Simulation summary

InGa2Al5N8 (P-42m) was studied in PET-OMat-S (machine-learned potential), where its C44 equals 149.9 GPa.
In the lab, PtS (P42/mmc) shows a volume of 18.36 Å³/atom (diffraction). PtS (P63/mmc) was studied in PBE, where its V/N equals 16.9 Å3/atom.
As measured, HfSiO4 (hafnon (zircon structure), I41/amd) has a formation enthalpy of -2050.6 kJ/mol (298 K, drop solution calorimetry). HfSiO₄ (I4̄m2) was studied in PBE (remark: doubtful: it includes the strain energy of another functional's geometry), where its formation enthalpy equals -2.89 eV/atom.
HfSn3Te8 (P2/m) was studied in PBE+D3(BJ), where its V/N equals 30.3 Å3/atom.
Within LDA, AgCu (P4/mmm) (uniaxially strained by +3% along [001], zero transverse strain) is found to have a computed energy gap of 0.00 eV.
Experiment gives PbZrO3 (Pbam) a volume of 14.27 Å³/atom (100 K, diffraction). cubic PbZrO3 (Pm-3m) was studied in PBE, where its V/N equals 14.7 Å3/atom.
ZrPd4AuZn2 (R-3m) (at 5 GPa) was studied in PBE, where its N(E) within ~0.2 eV of E_F equals 0.552 states/eV per atom.
Within PBEsol, V₁₀Pb₃Si₃ (P6̄2m) is found to have a computed energy gap of 0.00 eV.
Mg7S6Se (Imm2) was studied in PBEsol, where its hole effective mass (harmonic mean over directions) equals 0.799 m_e.
Sr2CeWS6 (P4/mmm) (on the lattice of Ba2CeWS6) was studied in r2SCAN, where its computed energy gap equals 0.00 eV.
Within LDA, TaW₂MoSe₈ (P3m1) ((0001) in-plane biaxial strain of -2.4%) is found to have a N(E) within ~0.4 eV of E_F of 0.223 states/eV per atom.
Within r2SCAN, Sc₃In₂Al₃N₈ (Cm) (remark: doubtful) is found to have an electron effective mass m* of 1.33 m_e.
K₂LuAgI₆ (Fm3̄m) was studied in PBEsol, where its formation enthalpy equals -1.29 eV/atom.
V₃Co₃SnGeSi₂ (Pm) was studied in PET-OMat-S (machine-learned potential), where its bulk modulus B equals 138 GPa.
Within LDA, MoReC₂S₂ (P2/m) is found to have a formation enthalpy of 0.44 eV/atom.
HfGe₂SiO₈ (Cmmm) (uniaxially strained by +3.6% along [010], zero transverse strain) was studied in PBEsol, where its hole effective mass (harmonic mean over directions) equals 1.892 m_e and its σ_uniaxial (tensile > 0) equals 15.38 GPa.
SrAuMnAs₂ (I4̄m2) was studied in PBEsol, where its V/N equals 20.9 Å3/atom.
Within HSE06, GeSn₂N₄ (P2₁/m) is found to have a computed minimum vertical band gap of 1.647 eV.
Within PBEsol, Al₂NP (R3m) ([11̄00] axis strained uniaxially by -2%) is found to have a mean strain normal to the load axis of 0.561 %.
A two-dimensional (2D) nanosheet of InSe was studied in r2SCAN, where its valence band maximum below the vacuum level equals 6.28 eV.
ordered PtGe₀.₅Si₀.₅ (Pmc2₁) (+2% biaxial strain in (001), no Poisson relaxation) was studied in PBE, where its N(E) within ~0.2 eV of E_F equals 0.268 states/eV per atom, its strain energy per atom equals 12.86 meV/atom and its average in-plane stress (σ_xx + σ_yy)/2 (tensile > 0) equals 5.925 GPa.
Cu₂MnGaSe₄ (I4̄) ([001] axis strained uniaxially by -0.5%) was studied in LDA, where its N(E) within ~0.2 eV of E_F equals 0.315 states/eV per atom, its spin polarization around the Fermi energy equals 99.89 % and its largest on-site spin moment equals 4.207 Bohr magnetons.
In experiments on unstrained Zn2As2O7 (C2/c), the volume is 12.13 Å³/atom (240 K, diffraction). Within PBE, Zn₂As₂O₇ (C2/m) ((010) in-plane biaxial strain of -1.2%) is found to have a V/N of 12.4 Å3/atom.
InAlPBi (P3m1) was studied in PBE, where its formation enthalpy equals -0.02 eV/atom.
Within mBJ, MgCd₂Te₃ (P3m1) is found to have a computed minimum vertical band gap of 2.126 eV.
hcp Cu was studied in EAM (force field), where its lowest optical-branch frequency at the BZ center (negative for an imaginary mode) equals 88.66 1/cm.
Al2InGaO6 (R3) (+2% biaxial strain in the (0001) plane) was studied in PBE, where its perpendicular strain ε_⊥ along the (0001) normal equals -1.220 %.
Measurements on Au5Sn (R32) find a formation enthalpy of -34.8 kJ/mol (ζ′, hcp). Within PBE+D3(BJ), ζ′-Au₅Sn (remark: doubtful: it includes the strain energy of another functional's geometry) is found to have a formation enthalpy of -0.05 eV/atom.
Within PBE, wurtzite AlSb (P63mc) (+2.4% biaxial strain in the (0001) plane, other dimensions held) is found to have an avg. NN distance r_NN of 2.729 Å, a shortest Sb–neighbor distance in the first coordination shell of 2.729 Å and a maximum distance from Sb to its first-shell neighbors of 2.745 Å.
Within r2SCAN, CuF (P6₃/mmc) is found to have a mean Fermi speed of 1.528 10⁵ m/s.
Experiment gives Al0.5Ga1.5O3 (alloy, monoclinic beta, C2/m) a band gap of 5.15 eV (film, XPS energy loss onset). Within HSE06@PBE, ordered Al₀.₅Ga₁.₅O₃ (Cm) is found to have a computed energy gap of 4.49 eV.
Within HSE06@PBE, K₂SnGeCl₆ (Pm) is found to have a computed minimum vertical band gap of 3.954 eV.